Calculated properties

Formula; Symmetry; experiment; Method; Volume per atom [Å³/atom]
InAl3Se4; R3m; -; r²SCAN+rVV10; 26.1
Pd5Cd4Si; P4/mmm; -; PBEsol; 15.9
Tl2PoI6; Fm-3m; -; r²SCAN+rVV10; 42.1
NaLiSO4; P31c; -; r²SCAN; 12.8
SiO2; I-42d; SiO2 (P3221): volume 12.54 Å³/atom (diffraction); r²SCAN+D4; 14.5
NaBr2(ClO2); C2; -; r²SCAN; 26.6
LaSbSiO6; P312; -; r²SCAN; 12.6
PrNi2As2; I4/mmm; -; r²SCAN; 16.7
RbAu2Si2; I4/mmm; -; PBEsol; 20.7
ScCuSi; Cmcm; -; r²SCAN; 15.7
Li3WO3N; P6_3mc; -; r²SCAN; 11.1
NaLiBa2Bi2; P-6m2; -; r²SCAN+rVV10; 34.6